First-principles data

formula	space group	case	functional	remark	result	experiment
chrome carbide (Cr₃C₂)	#63	Co replacing Cr (CoCr) (site 1 of 2), 1 in 18	HSE06	-	D(E) averaged from about 0.4 eV below to about 0.4 eV above EF 0.450 states/eV per atom	-
antimony sulfide (Sb₂S₃)	#2	Br replacing S (BrS) (site 1 of 6), 1 in 24	TM	-	calculated width of the largest electronic gap close to EF 1.100 eV; calculated E_gap (HOMO-LUMO) 0.000 eV	undoped Sb2S3 (orthorhombic layered stibnite, Pnma): band gap 1.73 eV (single crystal, UV-visible absorption)
BaP₂O₄H₄	#13	neutral Ba vacancy (VBa), 44-atom cell	r2SCAN+D3(BJ)	-	average outward relaxation of the first-neighbor shell around the defect 0.428 Å; largest host-atom relaxation distance 0.554 Å	-
ZnCo₂Zr	#225	Ni replacing Co (NiCo), 1 in 16	r²SCAN	-	substitution energy -0.3 eV	-
Ta2RuAl3	P63/mmc	neutral Ru vacancy, 36-atom cell, from the pure elements	PBEsol	-	energy of formation 2.5 eV	-
Ga₅N₂Sb₃	#8	-	PBEsol	-	cell volume per atom 20 Å³ per atom	-
BiIn₇Au₄	#215	neutral In vacancy (VIn) (site 3 of 3), 24-atom cell, from the pure elements	SOGGA	-	energy of formation 1.3 eV	-
Sn₄Cu₂Ni	#166	Co replacing Cu (CoCu), 1 in 8	BEEF-vdW	doubtful: it includes the strain energy of another functional's geometry	substitution energy -0.1 eV	-
In3Bi3Se8	R-3m	Te substituting for Bi, 1 in 6	optB88-vdW	doubtful: it includes the strain energy of another functional's geometry	substitution energy 1.5 eV	-
B-type scandia	-	Pt replacing Sc (PtSc) (site 3 of 3), 1 in 12	vdW-DF-cx	-	total magnetic moment per cell 1 Bohr magnetons; maximum site-projected spin moment 0.537 Bohr magnetons	-
Ni₂HfCa	#123	-	OFR2	doubtful: it includes the strain energy of another functional's geometry	enthalpy of formation -0.3 eV/atom	-
PdZr₂Hf	#123	Cu replacing Pd (CuPd), 1 in 8	SOGGA	-	D(E) averaged from about 0.4 eV below to about 0.4 eV above EF 0.942 states/eV per atom	-
PtCa₂Sr	#62	neutral Ca self-interstitial (Caᵢ), 32-atom cell	r²SCAN	-	largest host-atom relaxation distance 1.311 Å	-
ZnAg₅Mg	#123	neutral Zn on the Ag site (ZnAg) (11-fold site), 28-atom cell	r2SCAN+D3(BJ)-ATM	-	D(E) averaged from about 0.4 eV below to about 0.4 eV above EF 0.291 states/eV per atom	-
MnIrO₄	#109	neutral Ir on the Mn site (IrMn), 24-atom cell	r²SCAN	-	total magnetic moment per cell 1.959 Bohr magnetons; maximum site-projected spin moment 2.554 Bohr magnetons	-
CrW₂Se₄Te₂	#156	neutral Te on the W site (TeW) (site 2 of 2), 36-atom cell, from the pure elements	r2SCAN+rVV10	doubtful	energy of formation 4.3 eV	-
Rh2NiGe	Fm-3m	(110) surface, 6.2 Å film	HISS	doubtful: the cells may be in different spin or electronic states, so their differences needn't come from the stated change	D(E) averaged from about 0.2 eV below to about 0.2 eV above EF 0.195 states/eV per atom; spin polarisation near the Fermi level 20.90 %; maximum site-projected spin moment 1.399 Bohr magnetons	-
NaCl-type potassium hydride	-	neutral H self-interstitial (Hᵢ), 32-atom cell	PBEsol	-	total magnetic moment per cell 1 Bohr magnetons; maximum site-projected spin moment 0.043 Bohr magnetons	-
Hf2VS2Se4	Cm	sheet, 2 layers	r2SCAN+D3(BJ)	-	energy of cleavage 0.4 J/m^2	-
Nb₂ZrN	#129	(100) face, 9.8 Å film	r2SCAN+SOC	-	D(E) averaged from about 0.2 eV below to about 0.2 eV above EF 0.788 states/eV per atom	-
CdZn5O6	Pm	-	r²SCAN	-	length of lattice vector a 5.677 Å; cell parameter along the b axis 3.264 Å; length of lattice vector c 8.065 Å	-
Sb3AsS6	P21/m	sheet, 2 layers	HSE06+D3(BJ)	-	IP 5.7 eV	-
Cr₂SrAs₂	#139	neutral Cr on the As site (CrAs), 25-atom cell	PBEsol	not the ground state; doubtful	average outward relaxation of the first-neighbor shell around the defect -0.194 Å; largest host-atom relaxation distance 0.482 Å	-
Co₂Hf	#227	neutral Co on the Hf site (CoHf), 24-atom cell	r²SCAN	-	average outward relaxation of the first-neighbor shell around the defect -0.054 Å; largest host-atom relaxation distance 0.214 Å	-
MgInBi	F-43m	-	PBEsol	without LO-TO splitting	top zone-centre optical mode 196 cm⁻¹	-
AuCs₄Br₃	#65	neutral Au vacancy (VAu), 32-atom cell, from the pure elements	r2SCAN+D3(BJ)-ATM	-	energy of formation 0.7 eV	-
Al4PAsSb2	Cm	(010) surface, 8.3 Å film	MACE-MPA-0 (machine-learned potential)	-	E_surf 0.5 J/m^2	-
Al₃Au₂IrHf₃	#189	(101̄0) face, 11.6 Å film	LDA	-	work function φ 3.6 eV	-
SnGe3	Cmcm	(001) surface, 4.2 Å film, hydrogen-capped	r2SCAN+SOC	-	conduction band minimum below the vacuum level 3.1 eV	-
Ti2Rh6B	Fm-3m	(111) surface, 9.0 Å film	PBEsol	-	calculated bandgap energy 0.0 eV	-
potassium trivanadate (KV₃O₈)	#11	-	vdW-DF-C09	-	calculated width of the largest electronic gap close to EF 2.015 eV; calculated E_gap (HOMO-LUMO) 2.015 eV	band gap 1.91 eV (powder, diffuse reflectance)
Mo₂TiSe₂Te₄	#156	neutral Mo vacancy (VMo) (site 2 of 2), 36-atom cell, from the pure elements	LDA	doubtful: it includes the strain energy of another functional's geometry	energy of formation 2.9 eV	-